PBE+D3(BJ) run on ordered SnS0.25Se1.75 (P3m1, #156), tellurium incorporated on the selenium sublattice (site 5 of 7), 1/21 substitution finished: cell parameter a = 3.831 angstrom, cell length c = 23.96 angstrom, mean distance between the dopant and its 3 nearest neighbours = 2.901 angstrom, relative change in mean atomic volume = 0.875 %
PBE run on half-Heusler LaPtBi (F-43m) finished: highest zone-center phonon frequency of the computed cell = 141.4 cm-1
PBEsol run on AlB2P2As (Imm2, #44) finished: formation energy per atom = -0.2 eV per atom
rev-vdW-DF2 run on PbI2 (Cmce), sheet, 4 layers finished: valence band maximum below the vacuum level = 6.3 eV
r2SCAN+rVV10 run on ordered Sc0.8In0.2N (Immm, #71) finished: theoretical Eg^dir = 1.201 eV
PBE run on Pb4Te3Se (Pm-3m) (remark: doubtful: the cell and its end members may not have kept one structure) finished: mixing enthalpy with respect to Fm-3m PbTe and Fm-3m PbSe = 22.14 meV per atom
SevenNet-l3i5 (machine-learned potential) run on Hf3TiC2N2 (R3m), neutral N-on-C antisite (next to 3 Hf and 3 Ti), 32-atom cell, from the pure elements finished: defect formation enthalpy ΔHf = -1.6 eV
PBEsol run on CoCuSbAs (P3m1) (remark: without LO-TO splitting) finished: highest optical phonon frequency at Γ = 259 cm-1
PBE run on ordered In0.75Ga0.25Sb (P-43m, #215) finished: cell parameter a = 6.533 angstrom
PBE run on RbFeTe2 (C2/c, #15), neutral rubidium vacancy, 32 atoms/cell finished: average outward displacement of the defect's nearest neighbors = 0.048 angstrom, largest host-atom relaxation distance = 0.226 angstrom
r2SCAN run on ordered Mg0.5Cd0.5S0.5Se0.5 (P3m1, #156) finished: theoretical Eg^dir = 1.960 eV
rSCAN run on silver monochloride (10-10) (P63mc, #186), 10.9 Å thick (remark: doubtful: it includes the strain energy of another functional's geometry) finished: E_surf = 0.1 J/m²
BLYP run on Cu (Fm-3m) finished: electronic density of states near the Fermi level (within about 0.2 eV) = 0.288 states/eV per atom, average Fermi velocity = 11.31 10⁵ m/s
PBEsol run on Te2GeO6 (010) (P21/c, #14), 13.8 Å thick finished: electron affinity = 4.2 eV
HSE06@PBE run on MoSeTe (P-3m1, #164), two-dimensional (2D) nanosheet, thickness of 2 layers finished: theoretical VBM–CBM gap = 1.5 eV
r2SCAN+D4 run on Al3BN4, two-dimensional (2D) nanosheet finished: electron affinity = 2.1 eV
PBEsol run on Cu2GaAl2 (P3m1, #156) finished: formation energy per atom = -0.1 eV per atom
PBE+D3(BJ) run on AlAg3 (Pm-3m, #221), neutral aluminum vacancy, Al-rich environment, 32 atoms per supercell (remark: doubtful: it includes the strain energy of another functional's geometry) finished: defect formation enthalpy ΔHf = 1.1 eV
r2SCAN+D3(BJ) run on TiSnS2Se2 (P3m1), Sb substituting for Ti, 1 in 4 finished: ΔE_sub = 3.5 eV
MACE-MPA-0 (machine-learned potential) run on GaAlO3 (Cm, #8) finished: volume = 10 Å³/atom
EAM (force field) run on Al3FeCo2Ni2 (I4mm, #107) finished: volume = 13 Å³/atom
SevenNet-0+D3(BJ) (machine-learned potential) run on ordered Li2Si1.5Ge0.5O5 (P1, #1) finished: formation energy per atom = -2.5 eV per atom
PET-OMAD-S (machine-learned potential) run on YScAlN3 (11-20) (P3m1, #156), 4.8 Å thick finished: E_surf = 2.5 J/m²
HSE06@PBE run on wolframite-type MgWO4 (P2/c), (001) surface, 9.9 Å film finished: theoretical Eg^dir = 5.158 eV [experimental value: MgWO4 (P2/c): optical gap = 4.17 eV (at an unstated temperature, by ultraviolet–visible spectroscopy, on a sample made by solid-state reaction)]
r2SCAN+D3(BJ) run on ZrSn3S8 (C2/m, #12), antimony incorporated on the sulfur sublattice (site 3 of 4), 12.5% Sb doping finished: cell parameter a = 25.71 angstrom, unit cell dimension b = 3.664 angstrom, cell length c = 6.450 angstrom, mean distance between the dopant and its 3 nearest neighbours = 2.913 angstrom, relative change in mean atomic volume = 7.150 %
PBEsol run on GdPd3 (Pm-3m), (111) surface, 7.1 Å film finished: E_surf = 1.5 J/m²
HSE06 run on CuAsS, thin (001)-oriented layer, film thickness ~11 Å finished: theoretical VBM–CBM gap = 0.0 eV
PBE run on Li4BaN2 (I41/amd, #141) finished: orientationally averaged effective hole mass (harmonic average) = 1.986 mₑ
PET-OMat-S (machine-learned potential) run on BaNCSCl (P21/m, #11) (remark: doubtful: it includes the strain energy of another functional's geometry) finished: formation energy per atom = -1.2 eV per atom
optB86b-vdW run on tungsten(IV) sulfide, arsenic incorporated on the sulfur sublattice in a sheet, 1/24 substitution (remark: doubtful) finished: vacuum work function = 5.9 eV
PBE run on Ag2CuAl3 (P3m1), neutral Cu-on-Al antisite (next to 3 Ag and 9 Al), 24-atom cell, from the pure elements finished: defect formation enthalpy ΔHf = 0.1 eV
MACE-MPA-0 (machine-learned potential) run on Ti3SnO8 (P3m1, #156) finished: formation energy per atom = -2.7 eV per atom